Calculated properties

With r2SCAN, we obtain for ZrRuCo2C (P4/mmm) an ω_max(Γ) of the simulation cell of 775.6 cm-1.

With PBEsol, we obtain for GaAl6N4As3 (R3m) an enthalpy of formation of -0.5 eV atom⁻¹.

Calculations on RhSi2 (I4/mcm) with r2SCAN yield a volume of 14 Å³ per atom.

Calculations on Mn4GaAl (Cmmm) with optB88-vdW yield a calculated energy gap of 0.0 eV.

Experiment gives ZrNCl (R-3m) a volume of 17.29 Å³/atom (diffraction). Calculations on α-ZrNCl (Pmmn, No. 59) with vdW-DF3-opt1 yield a volume of 19 Å³ per atom.

Calculations on ordered Hg0.5Mg0.5Se (Pmc21, No. 26) (+1.2% isotropic strain within the (001) plane) with LDA yield a calculated Eg^dir of 0.572 eV.

Calculations on NaAlSe2 (R-3m) with MACE-MPA-0 (machine-learned potential) yield a lowest ω_opt(Γ) (< 0 if imaginary) of 104.2 cm-1.

With HSE06, we obtain for Ga4In3SbAs6 (Cm, No. 8) a volume of 26 Å³ per atom.

With PBEsol, we obtain for In3PAsSb (Imm2, No. 44) a θD from the mean sound velocity of 232.1 K.

When unstrained Al2Y (Fd-3m) is measured, the band gap is 0 eV (a metal, no gap). With revTPSS, we obtain for Al2Y (I4/mmm) (on the lattice of Mg2Y) a calculated energy gap of 0.0 eV.

With MS2, we obtain for Al5W (P6322, No. 182) a density of states within about 0.4 eV of the Fermi energy of 0.179 states/eV per atom.

With SevenNet-l3i5 (machine-learned potential), we obtain for AlB2P2As (I-4m2, No. 119) (+2% biaxial strain parallel to (001), zero out-of-plane strain) an E_strained − E_unstrained of 10.34 meV per atom and a mean in-plane stress σ∥ (positive = tensile) of 5.265 GPa.